Simulation summary

- europium(II) metaborate in No. 148: r2SCAN cell volume per atom 12.3 A^3/atom; vs measured: EuB2O4 (Pbcn): volume 12.34 Å³/atom (diffraction)
- (111)-oriented α-magnesium nitride surface: r2SCAN energy of adsorption of NH$_3$ (r²SCAN meta-GGA) -0.94 eV
- Ta$_4$Mo$_9$Sb$_2$As$_2$ in No. 12, no spin: r2SCAN formation energy from the elements -0.14 eV atom⁻¹
- Tb$_2$ScNi$_2$ intermetallic in No. 148, H$_{\mathrm{i}}$: r2SCAN (remark: 4f moments left out) binding energy of a single interstitial H atom 1.01 eV, relaxation volume Ω$_{rel}$ of an interstitial hydrogen atom -1.5 Å3, change in total cell magnetisation on addition of one hydrogen atom 0.00 μ_B
- SrSiO3 in P-1: r2SCAN net magnetization 0.00 μB per atom
- ordered Mg$_{0.5}$Zn$_{0.5}$BeO$_2$ in No. 7: HSE06 calculated E$_{gap}$ 5.60 eV
- Sr4La5In5Ta2O24 in P1: r2SCAN with spin-orbit coupling, ΔSCF scaled to measurement Bi³⁺ A-band absorption energy 3.83 eV
- WMo$_2$N$_3$ (tungsten molybdenum nitride) in No. 123: r2SCAN shear modulus of elasticity 220 GPa, Young's modulus E 544 GPa
- InAs in R3m: HSE06+D3 net magnetization 0.00 μB per atom
- Zn23Cr7HfGeN32 in Cm, (100) surface, no spin: r2SCAN (remark: may be polar) surface energy γ 1.40 J m⁻²
- TlIn6O9F3 in P1: r2SCAN net magnetization 0.00 μB per atom
- LiGaZrSn$_2$Ta$_2$O$_{13}$ in No. 20, H$_{\mathrm{i}}$: derived from the study of a defect (r2SCAN, against HSE06's band edges), and from the study of self-trapping (r2SCAN, with the carrier's self-interaction removed) energy cost of replacing a hole with a proton -1.67 eV
- CdZnAsCl in No. 33: r2SCAN cell volume per atom 26.0 A^3/atom
- ordered In$_{0.25}$Al$_{0.75}$N in No. 215: HSE06 calculated E$_g$^dir 3.78 eV, calculated band gap in the presence of spin-orbit coupling 3.75 eV
- NdMg$_2$P$_2$ (neodymium magnesium phosphide) in No. 164: r2SCAN crystal elongation from the Wulff construction 1, flatness of the crystal's equilibrium form 1.1, percentage of total facet area from the dominant form in the equilibrium morphology 55 %, average surface energy of the equilibrium crystal shape 0.79 J m⁻², formation energy ΔE$_f$ for a 5 nm crystallite -0.972 eV atom⁻¹, degree of sphericity of the equilibrium crystal habit 0.90
- Cu$_2$BeSiTe$_4$ in No. 82: r2SCAN+rVV10 calculated density 5.67 g cm⁻³, energy above the lowest-energy combination of other phases 6 meV per atom, cohesive energy of the solid 3.57 eV atom⁻¹